Calculated properties

* In4BAsSb4 [R3m]: DFT (PBE) density 5.451 g cm⁻³, mean nearest-neighbour (NN) spacing 2.645 angstrom, lattice parameter a 4.446 angstrom, cell parameter along the c axis 55.09 angstrom, mean bond length between the B site and its 4 nearest neighbours 2.557 angstrom
* CsCl-type ZrCu, +0.75% biaxial strain in the (001) plane: CHGNet 0.3.0 (machine-learned potential) mean atomic volume 17.6 Å³/atom
* sodium oxide (NaO) [P42/mmc]: DFT (PBEsol) (remark: without LO-TO splitting) ω_max(Γ) 412 cm⁻¹ [experiment: NaO (P-62m): highest zone-centre phonon 794 cm⁻¹ (powder, Raman)]
* strontium tin sulfide (SrSnS3) [Pnma]: DFT (PBE) orientationally averaged effective hole mass (harmonic average) 0.823 m_e
* magnesium zinc oxide (MgZnO2) [P3m1], at 5 GPa: MACE-MPA-0 (machine-learned potential) mean atomic volume 11.8 Å³/atom
* BaNi2PAs [P4mm], -0.8% uniaxial strain along [110]: DFT (PBE) magnetic moment per atom 0.09 μ_B/atom
* vanadium molybdenum selenide (VMoSe4), free-standing 2D crystal, on the lattice of WMoSe4: DFT (PBEsol) magnetic moment per atom 0.00 μ_B/atom
* intermetallic FePtNi6 [P4/mmm]: DFT (PBEsol) ΔH_f -0.06 eV/atom